First-principles data

Formula; Symmetry; Case; Theory; Computed Eg^dir [eV]; expt.
InAgSiTe4; I-4, no. 82; -; HSE06; 1.874; -
SnSi4; I-4m2, no. 119; -; r2SCAN; 0.382; -
Ga3InTe2S2; P3m1, no. 156; at a pressure of 6 GPa; HSE06+D3(BJ); 0.793; -
trigonal Se; P3_121, no. 152; +3% [0001] uniaxial strain, lateral dimensions fixed; r2SCANh; 1.447; unstrained Se (P3221): smallest direct gap = 1.95 eV (at an unstated temperature)
BI3; P63/m; at 2 GPa; HSE06+D3; 3.474; -
Li6S2Se; I4/mmm, no. 139; -; r2SCAN; 3.940; -
SnAg2GeBr6; R3, no. 146; -1.5% [0001] uniaxial strain; DD-r2SCANH; 4.488; -
AsSeCl; P3m1, no. 156; at a pressure of 4 GPa; rVV10; 0.836; -
Al3PAsSb; P3m1, no. 156; -; r2SCAN; 0.944; -
CH2N4; P1, no. 1; -; HISS; 7.409; -
Al2BP2As; P3m1; -1.5% biaxial strain in the (10-10) plane, other dimensions held; HSEsol; 2.064; -
tetragonal WO3; P4/ncc, no. 130; -1.5% [110] uniaxial strain; r2SCAN; 1.622; unstrained WO3 (P21/c): smallest direct gap = 3.5 eV (direct optical gap, photoelectrochemical)
2H-SiC; -; (11-20) plane strained biaxially by +2.4%; HSE06; 5.114; unstrained SiC (cubic, F-43m): smallest direct gap = 6.0 eV (300 K)
CuSc3O6; P-1, no. 2; in the unit cell of Gd3CuO6; PBEsol+SOC; 0.626; -
WTiCdO6; P312, no. 149; -; PBEsol; 2.685; -
HgCdMg2Te4; P3m1, no. 156; -; r2SCAN; 0.958; -
Al2GaIn2Sb5; Imm2, no. 44; -; evGW@r2SCAN; 1.198; -
NbScO4; C2/m, no. 12; -; HSE06; 5.321; NbScO4 (monoclinic wolframite-type, P2/c): band gap = 4.8 eV (powder, UV-vis diffuse reflectance)
Al3Sc4N7; R3m, no. 160; -; HSE06; 2.555; -
V2MgO6; C2/m, no. 12; -; TM; 3.000; -
BiVO5; C2/c, no. 15; -; DD-r2SCANH; 3.042; -
CuYSrS3; Cmcm, no. 63; -; PBEsol; 1.378; -
B1 MgO; -; sheared by +1.5% between the [001] and [110] axes; r2SCAN; 5.624; unstrained MgO (rock-salt, Fm-3m): band gap = 7.8 eV (approximate)
RbYIn2I6; R3; -; HSE06; 3.226; -